Computed values

α-cristobalite SiO2 (P41212), +3% uniaxial strain along [001] / HSEsol / calculated direct gap E_g,dir 7.345 eV [lab value: unstrained SiO2 (P42/mnm): optical gap 8.75 eV (single crystal, 290 K, optical absorption threshold)]
Mo2S8TaW (P3m1, #156), in the TaWV2S8 lattice / PBEsol+SOC / density of electronic states g(E) within roughly 0.4 eV on either side of the Fermi level 0.181 states/eV per atom
Mg2Cu3In (Cmmm) / PET-OMat-S (machine-learned potential) / bulk modulus B_0 75 GPa
Al2Se4Te (I4/m, #87), at a pressure of 1 GPa / DFT-LDA / V/N 23.5 A^3/atom
Bi5O12Ti2 (C2/m, #12) / r2SCAN meta-GGA / heat of formation -1.87 eV per atom
beta-As2Te3 (R-3m), +1.6% biaxial strain in the (0001) plane / PET-OMAD-S+D3(BJ) (machine-learned potential) / ΔE vs. the undeformed cell 2.185 meV per atom / half-trace of the in-plane stress tensor (compression negative) 0.755 GPa
InGaNAs (Pmc21) / r2SCAN meta-GGA / heat of formation -0.27 eV per atom
Ga5N3P2 (R3m, #160) / rMS-RPBEl (remark: doubtful: it includes the strain energy of another functional's geometry) / heat of formation -0.12 eV per atom
Sc2Pd3Pt (R-3m) / HSE06 hybrid DFT / lowest ω_opt(Γ) (< 0 if imaginary) -83.00 cm⁻¹
InB5P6 (R3) / v2-sregTM / hole conductivity effective mass (directional harmonic mean) 0.355 mₑ
Al3PdTi2 (R-3m, #166) / PBEsol+SOC / density of electronic states g(E) within roughly 0.2 eV on either side of the Fermi level 0.888 states/eV per atom / maximum site-projected spin moment 0.555 Bohr magnetons / maximum on-site orbital magnetic moment (absolute value) 0.004 Bohr magnetons
Ag3BaGa (I4mm, #107) / HSE06 hybrid DFT / calculated E_gap 0.00 eV
dichromium triselenide (Cr2Se3) (R-3c, #167) / r2SCAN meta-GGA (remark: doubtful) / calculated E_gap 0.17 eV
CuGaNi2 (P4/mmm, #123) / HSE06 hybrid DFT / V/N 11.5 A^3/atom
AlN2Sc (C2/m, #12), (100) plane strained biaxially by -1.5% / r2SCAN meta-GGA / V/N 9.7 A^3/atom
AlIn4N2Sb3 (R3m, #160) / SevenNet-l3i5 (machine-learned potential) (remark: without LO-TO splitting) / maximum zone-center phonon frequency (no LO-TO splitting) 632 cm⁻¹
omega-Zr (P6/mmm) / r2SCAN meta-GGA (remark: doubtful: two programs disagree under PBEsol) / phonon-limited resistivity along the c axis at 300 K 39.80 μΩ·cm [lab value: Zr (hexagonal, P63/mmc): resistivity 40.5 μΩ cm (273 K, large crystals, mean value)]
La2TeTi (R-3m, #166) / DFT (PBEsol) (remark: not the ground state) / heat of formation -0.29 eV per atom
IrZr2 (I4/mcm, #140), shear strain of +4.5% between the [100] and [001] directions / HSE06 hybrid DFT / lowest ω_opt(Γ) (< 0 if imaginary) 86.29 cm⁻¹
Au3PdZn4 (P4/mmm, #123) / HSE06 hybrid DFT / calculated E_gap 0.00 eV
Ga2In5P7 (Imm2, #44) / r2SCAN meta-GGA / V/N 24.1 A^3/atom
AlBaCu2 (C2/m, #12) / HSE06 hybrid DFT (remark: doubtful: the k-mesh, or the interpolation on it, may be too coarse) / density of electronic states g(E) within roughly 0.4 eV on either side of the Fermi level 0.508 states/eV per atom
AgCuS4Tl2 (I-42m, #121), (001) plane strained biaxially by +1.2% / r2SCAN meta-GGA / lowest ω_opt(Γ) (< 0 if imaginary) 41.93 cm⁻¹
lutetium monosilicide (LuSi) (Cmcm, #63), in the HfSi lattice / r2SCAN meta-GGA (remark: doubtful) / mean Fermi velocity ⟨v_F⟩ 4.581 10⁵ m/s
BiCaMg (I4/mmm, #139) / DFT (PBEsol) / V/N 27.6 A^3/atom
Ge2SeS (Cm) / r2SCAN+rVV10 / heat of formation -0.28 eV per atom
antiperovskite OPbSr3 (Pm-3m, #221) / SOGGA11 / V/N 30.1 A^3/atom [lab value: volume 27.32 Å³/atom (diffraction)]
sodium hexafluorostannate (Na2SnF6) (P-31m, #162) / DFT-LDA / calculated direct gap E_g,dir 5.230 eV
Mn2ScSi2 (I4/mmm, #139) / DFT (PBEsol) (remark: doubtful: it relaxed to a cell whose proportions differ from the given one's by over 8%) / magnetization M 0.67 μ_B/atom
Ta4Ti (R-3m, #166) / r2SCAN+SOC / calculated E_gap 0.00 eV
CuI2Rb3 (Immm, #71), (001) plane strained biaxially by +1.5% / LDA+U / ΔE vs. the undeformed cell 1.275 meV per atom / half-trace of the in-plane stress tensor (compression negative) 0.309 GPa
AgAl2CuSe4 (I-42m, #121) / PET-OMAD-S (machine-learned potential) / heat of formation -0.56 eV per atom